{"formula": "InAl3PAs3", "sg": "Pm", "case": "ε_[001] = -0.8%, uniaxial", "xc": "PBEsol", "unit-cell parameter a [Å]": 6.642, "b-axis length [Å]": 4.051, "length of lattice vector c [Å]": 6.942, "ρ [g/cm³]": 4.014, "mean distance to the closest neighbouring atom [Å]": 2.441, "minimum first-shell coordination distance d_min of Al [Å]": 2.397}
{"formula": "chalcopyrite silver gallium selenide", "case": "ε_[100] = -1.6%, uniaxial", "xc": "PBEsol", "calculated bandgap [eV]": 0.20, "observed": "unstrained AgGaSe2 (chalcopyrite, I-42d): band gap = 1.83 eV (300 K)"}
{"formula": "SrAlSiH", "sg": "P3m1", "case": "on the lattice of SrAlGeH", "xc": "HSE06@PBE", "calculated bandgap [eV]": 1.15, "observed": "unstrained SrAlSiH (P3m1): optical gap = 0.63 eV (at an unstated temperature, by optical absorption)"}
{"formula": "ZrMoN2", "sg": "P-3m1", "case": "pressure: 7.5 GPa", "xc": "AM05", "mean atomic volume [Å³/atom]": 10.6}
{"formula": "ScSbSeTe2", "case": "two-dimensional structure", "xc": "HSE06", "remark": "doubtful", "IP [eV]": 6.02}
{"formula": "TaMoSn2S8", "sg": "Pmm2", "xc": "r²SCAN+D3(BJ)", "heat of formation [eV per atom]": -0.56}
{"formula": "SnSiO4", "sg": "P21", "xc": "rigid-ion Morse (force field)", "remark": "doubtful: it relaxed to a cell whose proportions differ from the given one's by over 8%; without LO-TO splitting", "highest Γ-point phonon frequency [cm^-1]": 1018}
{"formula": "Sc2TaNbSe6", "sg": "R3", "case": "pressure: 1 GPa", "xc": "PBE", "volume strain εV [%]": -1.671}
{"formula": "AuCuHg2Si2", "sg": "F222", "xc": "SevenNet-l3i5 (machine-learned potential)", "mean atomic volume [Å³/atom]": 18.4}
{"formula": "Mn2PI", "sg": "Cm", "case": "ε_[100] = -2%, uniaxial", "xc": "PBE", "highest spin magnetic moment among all atomic sites [μ_B]": 3.710, "energy relative to the unstrained structure [meV per atom]": 2.198, "uniaxial normal stress (compression negative) [GPa]": -1.627}
{"formula": "Hf2ZrNbO8", "sg": "Amm2", "case": "+1% (010) biaxial strain, out-of-plane dimension fixed", "xc": "PBEsol", "energy relative to the unstrained structure [meV per atom]": 2.402, "direction-averaged in-plane stress σip (positive for tension) [GPa]": 4.084}
{"formula": "GeSi9", "sg": "Cm", "case": "pressure: 1.5 GPa", "xc": "LDA", "me* [m_e]": 0.26}
{"formula": "CsLaSn2S6", "sg": "P4/mmm", "xc": "LDA", "calculated bandgap [eV]": 0.00}
{"formula": "rock-salt lithium bromide", "xc": "PBEsol", "mean atomic volume [Å³/atom]": 19.8, "observed": "volume = 20.81 Å³/atom (diffraction)"}
{"formula": "TiO2-II", "sg": "Pbcn", "case": "-2% uniaxial strain along [010]", "xc": "PBE", "hole effective mass (harmonic mean over directions) [m_e]": 1.901, "energy relative to the unstrained structure [meV per atom]": 2.829, "uniaxial normal stress (compression negative) [GPa]": -4.102, "observed": "unstrained TiO2 (anatase, I41/amd): hole mass = 0.8 m_e (298 K)"}
{"formula": "Ge3Si", "sg": "P-4m2", "case": "under biaxial strain of -2% in the (100) plane", "xc": "HSEsol", "calculated bandgap [eV]": 0.69}
{"formula": "SrZnSi3", "sg": "I4mm", "xc": "PBE", "elastic constant C33 [GPa]": 127.3, "elastic constant C44 [GPa]": 50.61, "VRH Poisson's ratio": 0.289, "polycrystalline longitudinal sound velocity [km s⁻¹]": 5.210, "transverse acoustic velocity vT in polycrystalline form [km s⁻¹]": 2.836, "θD^el [K]": 349.1}
{"formula": "In2GaAs3", "sg": "P63mc", "case": "+1% biaxial strain in the (0001) plane", "xc": "PBE", "unit-cell parameter a [Å]": 4.306, "length of lattice vector c [Å]": 21.02, "ρ [g/cm³]": 5.156, "mean distance to the closest neighbouring atom [Å]": 2.598, "minimum first-shell coordination distance d_min of As [Å]": 2.507, "distance from arsenic to the furthest atom in its first coordination sphere [Å]": 2.690}
{"formula": "3C-silicon carbide", "sg": "F-43m", "case": "under biaxial strain of +3% in the (111) plane", "xc": "GW (G₀W₀@PBE)", "calculated lowest direct band-gap energy E_dir [eV]": 5.263, "observed": "unstrained SiC (cubic, F-43m): smallest direct gap = 6.0 eV (300 K)"}
{"formula": "sulphotsumoite (Bi3Te2S)", "xc": "PET-OMat-S+D3(BJ) (machine-learned potential)", "GH [GPa]": 15.54, "E_VRH [GPa]": 41.13, "elastic constant C11 [GPa]": 65.11, "elastic constant C12 [GPa]": 28.80, "elastic constant C13 [GPa]": 29.86, "elastic constant C33 [GPa]": 46.15}
{"formula": "PdFePt2Ni4", "sg": "Pmmm", "xc": "r2SCAN", "electronic DOS in a window of about ±0.2 eV centered on the Fermi energy [states/eV per atom]": 0.827, "spin polarisation near the Fermi level [%]": -61.63, "highest spin magnetic moment among all atomic sites [μ_B]": 3.270}
{"formula": "Ag6ZnSn", "sg": "Pmm2", "case": "+2.4% (100) biaxial strain, out-of-plane dimension fixed", "xc": "AM05", "electronic DOS in a window of about ±0.2 eV centered on the Fermi energy [states/eV per atom]": 0.331}
{"formula": "TaNbCo4", "sg": "F-43m", "xc": "PBEsol", "electronic DOS in a window of about ±0.2 eV centered on the Fermi energy [states/eV per atom]": 1.528, "spin polarisation near the Fermi level [%]": -13.68, "highest spin magnetic moment among all atomic sites [μ_B]": 0.297}
{"formula": "Ti2Pt2GeSi", "sg": "P-4m2", "xc": "PBEsol", "remark": "doubtful", "static dielectric constant κ": 23.5}